Computed values

trigonal Mg2GePCl5 (P3m1) by r2SCAN+rVV10 -> crystal density 2.66 g cm⁻³, decomposition energy (negative if stable) 16 meV per atom, cohesive energy of the solid 3.62 eV per atom
hexagonal TiRuP (P-62m) by PBEsol -> phonon-limited electrical resistivity at room temperature in the lowest-resistivity direction 106.50 μΩ·cm, maximum-to-minimum directional resistivity ratio 4.04, electron-phonon resistivity at 77 K in the Ziman approximation 35.52 μΩ·cm, relative temperature coefficient of the electron-phonon resistivity, d(ln ρ)/dT, at room temperature 0.36 % per K, Drude relaxation time at room temperature 3.0 fs, plasma frequency (PBEsol) 2.79 eV
tetragonal Cs2PdHgH6 (I4/mmm) by r2SCAN -> average volume per atom 18.0 Å^3/atom
scheelite-type NaReO4 by DD-r2SCANH with spin-orbit coupling -> computed electronic band gap 6.87 eV
LiRuZnSb (F-43m) by r2SCAN+rVV10 -> net spin moment 0.00 μB/atom
tetragonal ThSbAs (I4/mmm) by linear response in PBEsol -> electron-phonon mass enhancement parameter λ 0.23
cubic KOs2O6 (Fm-3m) by PBEsol -> net spin moment 0.00 μB/atom
ZnCr2Se4 (Fd-3m) by PBE+U -> optical permittivity ε_opt 11.73, wavenumber of the lowest optical phonon at the Γ point 90 1/cm, highest vibrational frequency 287 1/cm; vs experimental value: electronic permittivity = 8 (cubic normal spinel, single crystal, 295 K, Lorentz fit of infrared reflectivity up to 5000 cm-1)
cubic perovskite CsCaH3 by the Bethe-Salpeter equation (on r2SCAN's bands) -> S_1 exciton binding energy (BSE) 0.605 eV, splitting between the lowest singlet and the lowest bright exciton 37 meV, first bright exciton's total oscillator strength 7.33 per nm³, f_osc (first bright exciton, optimal polarization) 7.3 per nm³, E(S_1) − E(T_1) 334.8 meV
rhombohedral K3AsS4 (R3c) by r2SCAN -> formation enthalpy -1.03 eV per atom
cubic ZrV2O7 (Pa-3) by r2SCAN -> net spin moment 0.00 μB/atom
BaAu2Sb2 (P21/m) by r2SCAN+rVV10 -> crystal density 9.80 g cm⁻³, decomposition energy (negative if stable) -15 meV per atom, cohesive energy of the solid 3.76 eV per atom, total DOS at the Fermi energy 0.36 per eV per atom
Zn2SeIBr (Imm2) by the Wannier-Mott model (on r2SCAN's masses and permittivity) -> Wannier-Mott exciton radius 15.1 Å, excitonic binding energy E_B from the Mott–Wannier model 0.103 eV
monoclinic ZnGeSbP (Cc) by r2SCAN+rVV10 -> net spin moment 0.00 μB/atom
rhombohedral PbZrO3 (R3c) by r2SCAN -> maximum thickness-mode coupling k_t² for longitudinal bulk acoustic waves 38.3 %, maximum longitudinal piezoelectric coefficient d_33 57.4 pC/N, highest longitudinal piezoelectric stress constant 6.15 C m⁻², maximum e31,f 3.11 C m⁻², maximum longitudinal piezoelectric voltage coefficient 69.0 mV m/N, highest thin-film figure of merit for energy harvesting (e31,f²/ε) 19.5 GPa
triclinic Si4O5(PO4)2 (P-1) by HSE06 -> computed electronic band gap 7.44 eV